compound  symmetry  case  method  result  experiment
bcc Fe  -  (001) plane strained biaxially by +1%  PBE  net moment 2.21 μB per atom  unstrained Fe (bcc, Im-3m): saturation moment per atom 2.2 μB
Sc₅AlN₆  P6̄m2, hexagonal  -  PBEsol  lowest optical phonon at the zone centre (negative if imaginary) 140.3 cm⁻¹; mean electronic relative permittivity 7.479; long-wavelength refractive index (mean over directions) 2.735  -
Co₆BP  C2, monoclinic  -  PBE  energy of formation -0.25 eV per atom  -
ScGaO₃  R32, rhombohedral  (0001) plane strained biaxially by +1.2%  SevenNet-l3i5 (machine-learned potential)  energy relative to the unstrained cell 3.452 meV/atom; mean in-plane stress, positive in tension 4.144 GPa  -